{"compound": "ordered CdTe0.5S0.5", "space_group": "P-4m2, tetragonal", "method": "r2SCAN+rVV10", "incompressibility [GPa]": 51}
{"compound": "SrNb2O6", "space_group": "P-31m", "method": "r2SCAN", "incompressibility [GPa]": 103}
{"compound": "PtAg4Au3", "space_group": "C2/m, monoclinic", "method": "r2SCAN", "incompressibility [GPa]": 139}
{"compound": "NiCoO3", "space_group": "P-1", "method": "r2SCAN+U", "incompressibility [GPa]": 207}
{"compound": "BaAuAl2Si", "space_group": "I4mm, tetragonal", "method": "r2SCAN", "incompressibility [GPa]": 72}
{"compound": "solid ethanol (C2H6O)", "space_group": "Pc, monoclinic", "method": "r2SCAN+rVV10", "incompressibility [GPa]": 11}
{"compound": "CsAuO", "space_group": "I4/mmm, tetragonal", "method": "r2SCAN+rVV10", "incompressibility [GPa]": 30}
{"compound": "ordered Ca4As2.5P0.5", "space_group": "I-4, tetragonal", "method": "r2SCAN+rVV10", "incompressibility [GPa]": 51}
{"compound": "BaZnGa2Sn", "space_group": "Imm2", "method": "r2SCAN", "incompressibility [GPa]": 51}
{"compound": "FeRh4Zn2In", "space_group": "P4/mmm", "method": "r2SCAN", "incompressibility [GPa]": 194}
{"compound": "Co4Ni", "space_group": "I4/m, tetragonal", "method": "r2SCAN", "incompressibility [GPa]": 214}
{"compound": "CaTeO3", "space_group": "P21/c, monoclinic", "method": "r2SCAN", "incompressibility [GPa]": 29}
{"compound": "mullite-type Bi2Fe4O9", "method": "r2SCAN+U", "incompressibility [GPa]": 89, "measured": "bulk modulus 74 GPa (X-ray diffraction in a diamond anvil cell)"}
{"compound": "LaCu3Cr4O12", "space_group": "Im-3, cubic", "method": "r2SCAN+U", "incompressibility [GPa]": 223}
{"compound": "Mn2HfSe6", "space_group": "C2/m", "method": "r2SCAN+rVV10", "incompressibility [GPa]": 34}
{"compound": "BaSr2CaIn4", "space_group": "R-3m", "method": "r2SCAN", "incompressibility [GPa]": 30}
{"compound": "L10 CoPt", "space_group": "P4/mmm", "method": "r2SCAN", "incompressibility [GPa]": 230}
{"compound": "La2CoAgN", "space_group": "P4/mmm, tetragonal", "method": "r2SCAN", "incompressibility [GPa]": 91}
{"compound": "CaAuF6", "space_group": "P-1, triclinic", "method": "r2SCAN", "incompressibility [GPa]": 41}
{"compound": "HoRh4B4", "space_group": "P42/nmc", "method": "r2SCAN", "incompressibility [GPa]": 246}
{"compound": "SrYSe2", "space_group": "R-3m", "method": "r2SCAN+rVV10", "incompressibility [GPa]": 65}
{"compound": "CuAlW2O8", "space_group": "P2/c, monoclinic", "method": "r2SCAN", "incompressibility [GPa]": 189}
{"compound": "Ba2AgCo3F12", "space_group": "C2/m, monoclinic", "method": "r2SCAN+U", "incompressibility [GPa]": 54}
{"compound": "NiPdO", "space_group": "P4/mmm, tetragonal", "method": "r2SCAN", "incompressibility [GPa]": 168}